[HSE06] SnPb20S15Se6 (Cm): theoretical largest energy gap near the Fermi level = 0.614 eV, theoretical energy separation between the highest filled and lowest empty states = 0.614 eV
[r2SCAN] magnesium molybdenum nitride (Mg3MoN3) (Cmcm, orthorhombic), (001) surface, d_slab = 6.7 Å: mean nearest-neighbour (NN) spacing = 1.983 Å, slab thickness d between the centres of the outermost atoms = 4.670 Å, smallest interatomic separation = 1.816 Å
[MACE-MPA-0 (machine-learned potential)] intermetallic BaPd2Ga (P63/mmc, hexagonal): average volume per atom = 24.4 Å3/atom
[SevenNet-0 (machine-learned potential)] lithium cadmium aluminum selenide (LiCd2AlSe4) (I-4, tetragonal), neutral Li_Cd defect (site 2 of 2), 40-atom supercell, elemental reference states: defect formation enthalpy ΔHf = -0.61 eV
[PBEsol] Co2Pd2Ni3 (R3m), (11-20) surface, 6.4 Å film: D(E) averaged from about 0.2 eV below to about 0.2 eV above EF = 1.402 states/eV per atom, near-EF spin polarization = -69.74 %, highest spin magnetic moment among all atomic sites = 2.020 Bohr magnetons
[HSE06] In5P3As2 (C2, monoclinic), (100) surface, d_slab = 18.8 Å: theoretical E_gap = 1.34 eV; vs experiment: In5P3As2 (alloy, F-43m): band gap 0.93 eV (film, 4 K, photoluminescence)
[r2SCAN] intermetallic Ta6Mo (I4/mmm, tetragonal): cell length a = 3.269 Å, c = 23.10 Å
[r2SCAN] Ti4CSb2 (I4/mmm, tetragonal), (001) surface, d_slab = 7.0 Å: E_surf = 0.71 J m⁻²
[HSE06] cadmium mercury telluride (Cd3Hg2Te5) (Imm2, orthorhombic), (100) surface, d_slab = 6.9 Å: theoretical E_gap = 1.86 eV
[SevenNet-l3i5 (machine-learned potential)] CaMgIn (Pnma), neutral Ca-on-Mg antisite, 24-atom cell, from the pure elements: defect formation enthalpy ΔHf = 0.15 eV
[PBEsol] intermetallic WPt (Amm2, orthorhombic), Pd_Pt defect (next to 4 Pt and 8 W), sublattice concentration 1/18: substitution energy = 0.48 eV
[rVV10] Bi2Sb2STe5 (P-1, triclinic), Sn_Sb defect, sublattice concentration 1/6: substitution energy = -0.14 eV
[HSE06] TiV2Sn (P42/mmc), neutral Sn-on-Ti antisite, 32-atom cell, from the pure elements (remark: doubtful: it includes the strain energy of another functional's geometry): defect formation enthalpy ΔHf = 0.61 eV
[r2SCAN] gadolinium zinc oxide (Gd2ZnO4) (C2/m, monoclinic), neutral v_Zn defect, 28-atom supercell, elemental reference states (remark: doubtful): defect formation enthalpy ΔHf = 5.17 eV
[LDA] ZrSbSe (Immm, orthorhombic), (100) surface, d_slab = 7.5 Å (remark: doubtful: it includes the strain energy of another functional's geometry): E_surf = 1.32 J m⁻²
[HSE06] Cd4Sn2SeS7 (Pm, monoclinic): ρ_calc = 4.261 g cm⁻³, mean nearest-neighbour (NN) spacing = 2.451 Å, cell length a = 6.818 Å, b = 8.487 Å, c = 6.873 Å, ∠(a, c) of the conventional cell = 104.0 deg
[HISS] RhAl3S6 (R-3), (11-20) surface, 12.0 Å film: IP = 7.50 eV
[HSE06] Zr2Si (I4/mcm): D(E) averaged from about 0.4 eV below to about 0.4 eV above EF = 0.391 states/eV per atom
[r2SCAN] actinium copper oxide (Ac2Cu2O5) (C2/m, monoclinic), (001) surface, d_slab = 9.8 Å: electron work function = 2.34 eV
[TASK] vanadium tungsten nitride (VW3N4) (Pmm2, orthorhombic): D(E) averaged from about 0.4 eV below to about 0.4 eV above EF = 0.489 states/eV per atom
[PBEsol] MgCd2SSe2 (Immm): E_f = -0.75 eV/atom
[HISS+SOC] La3Ir2 (R-3), Sr substituting for La (10-fold site), 11.1% Sr: D(E) averaged from about 0.4 eV below to about 0.4 eV above EF = 0.518 states/eV per atom
[HSE06] MgCd4SeTe4 (Cm, monoclinic), (010) surface, d_slab = 9.1 Å: electron affinity (EA) = 3.62 eV
[TASK] Ca2Ni4InSi3 (P-4m2), neutral Si-on-Ni antisite (site 3 of 3), 30-atom cell: D(E) averaged from about 0.4 eV below to about 0.4 eV above EF = 0.464 states/eV per atom
[PBEsol] Ga3TeSeS, Cd_Ga defect (next to 1 Ga and 3 Se) in a sheet, sublattice concentration 1/18: theoretical energy separation between the highest filled and lowest empty states = 0.000 eV
[PBEsol] titanium palladium silicide (TiPdSi) (P-62m, hexagonal): incompressibility = 182 GPa
[revTPSS] intermetallic Hf6PtBi (Pm-3, cubic), neutral v_Bi defect, supercell size: 32 atoms: D(E) averaged from about 0.4 eV below to about 0.4 eV above EF = 0.972 states/eV per atom
[r2SCAN] intermetallic MgTi5Ni6 (C2/m, monoclinic), neutral v_Ti defect (site 2 of 3), supercell size: 24 atoms: average outward relaxation of the first-neighbor shell around the defect = 0.484 Å, largest host-atom relaxation distance = 0.721 Å
[DD-r2SCANH] strontium lithium copper oxide (SrLiCuO2) (P-4m2, tetragonal): theoretical E_gap = 3.96 eV
[AM05] MgZnSSe (Cm), Li substituting for Zn (next to 1 S and 3 Se), 1 in 8: theoretical largest energy gap near the Fermi level = 1.884 eV, theoretical energy separation between the highest filled and lowest empty states = 0.000 eV
[r2SCAN] HfPdAgAl (F-43m), Sn substituting for Al, 1 in 8: substitution energy = 0.42 eV
[vdW-DF3-opt1] potassium strontium zinc sulfide (K2SrZn2S4) (C2/m, monoclinic), (010) surface, d_slab = 8.0 Å (remark: doubtful: it includes the strain energy of another functional's geometry): E_surf = 0.66 J m⁻²